Calculated properties

| Formula | Space group | Case | Functional | Result | experimental value |
|---|---|---|---|---|---|
| ordered Ga0.5Al0.5BP2 | Amm2 | - | GGA-PBEsol | mean atomic volume 16 A^3/atom | - |
| Sc3In3GaN7 | R3m | - | GGA-PBEsol | θD from the mean sound velocity 606.5 K | - |
| AlZnPd3Ca | P2/m | using the CaNi3ZnAl cell parameters | PET-OMat-S (machine-learned potential) | wavenumber of the lowest-lying optical phonon at the Brillouin zone centre (negative if imaginary) 48.86 cm^-1 | - |
| ordered Bi2Te1.5S1.5 | Pmn2_1 | - | r2SCAN+D3(BJ) | computed lowest direct band-gap energy E_dir 0.998 eV | Bi2Te1.5S1.5 (alloy, R-3m): band gap 0.2 eV (ARPES at 10-80 K) |